DFT results

Y2ZnIn (I4/mmm) | DFT-PBEsol | average volume per atom 23.8 Å³/atom
CaSeO4 (I-4) | DFT-PBEsol | CBM effective mass 0.93 m₀
t-LaNbO4, +3% [001] uniaxial strain | HISS+SOC | calculated smallest valence-to-conduction band gap at the same k-point 6.705 eV [measured: unstrained LaNbO4 (monoclinic fergusonite, C2/c): band gap 4.35 eV (powder, UV-vis diffuse reflectance)]
ZrWSn2Se4S4 (P-1) | DFT-r2SCAN (remark: doubtful: the cell and its end members may not have kept one structure) | excess enthalpy over a mechanical mixture of C2/m ZrWSn2S8 and C2/m ZrWSn2Se8 -0.841 meV/atom